First-principles data

compound; symmetry; method; magnetic moment [μB per atom]; measured
L12 Ni3Pd; Pm-3m; r2SCAN; 0.68; Ni0.75Pd0.25 (alloy, Fm-3m): saturation moment per atom = 0.59 μB
YScCu2Ge2; P-3m1; r2SCAN; 0.00; -